Simulation summary

Compound  Symmetry  System  Functional  Remark  Highest optical phonon frequency at Γ [cm⁻¹]  measured
rock-salt TiN  Fm-3m  -  DFT-PBEsol  without LO-TO splitting  537  -
Co₂NiSn₂S₂  C2/m, no. 12  -  MACE-MPA-0 (machine-learned potential)  without LO-TO splitting  368  -
Zn₄SSe₂Te  P3m1, no. 156  -  Stillinger-Weber (force field)  without LO-TO splitting  424  -
2H-silicon  -  -  Tersoff (force field)  without LO-TO splitting  536  highest zone-centre phonon = 516 cm⁻¹ (4-layer polytype, powder, Raman at room temperature)
FeCo₂Pt  P2/m, no. 10  -  SevenNet-l3i5 (machine-learned potential)  without LO-TO splitting  254  -
Co₂NiSi₆  P-3m1, no. 164  -3.6% biaxial strain in the (0001) plane  SevenNet-0 (machine-learned potential)  without LO-TO splitting  402  -
niobium disulfide  -  isolated sheet  DFT (r2SCAN)  without LO-TO splitting  400  -
Hf₂Zr₃C₅  R-3m, no. 166  -  MACE-MPA-0 (machine-learned potential)  without LO-TO splitting  663  -